DFT results

Task: estimate the PBE+U result for CsKMnF6 (space group F-43m).
Answer: net magnetization 0.33 μ_B/atom

Q: What does HSE06 give for a nanosheet of molybdenum disulfide (+0.75% uniaxial strain along the shortest lattice vector)?
A: The E_vac − E_CBM is 4.04 eV.

Task: estimate the r²SCAN result for hexagonal RhRu3 (space group P-6m2, No. 187) (-1.5% isotropic strain within the (0001) plane).
Answer: V/N 13.3 Å³ per atom

Experimentally, TiZrBa2O6 (alloy, Pm-3m) has a band gap of 3.3 eV (diffuse reflectance).
Task: estimate the PBEsol result for tetragonal TiZrBa2O6 (space group P4mm, No. 99).
Answer: calculated electronic band gap 1.83 eV

Q: What does MACE-MPA-0 (machine-learned potential) give for trigonal SnMnNSb (space group P3m1, No. 156)?
A: The ΔEf is 0.24 eV atom⁻¹.

Q: What does PET-OMat-S+D3(BJ) (machine-learned potential) give for rhombohedral alumina (space group R3m, No. 160)?
A: The lowest zone-center optical phonon frequency (negative if imaginary) is 226.7 1/cm.

Task: estimate the MACE-MPA-0 (machine-learned potential) result for monoclinic Ni2MoTiSi4 (space group P2/m, No. 10).
Answer: V/N 13.2 Å³ per atom

Q: What does PET-OMat-S (machine-learned potential) give for InAlSb2 (space group P-4m2)?
A: The C44 is 29.71 GPa, the Voigt-Reuss-Hill Poisson ratio ν_VRH is 0.278, the empirically estimated Vickers hardness is 3.375 GPa, the longitudinal sound velocity vl (polycrystalline) is 3.886 km/s, the speed of sound (shear waves, polycrystal) is 2.154 km/s and the Debye temperature from elastic constants is 222.2 K.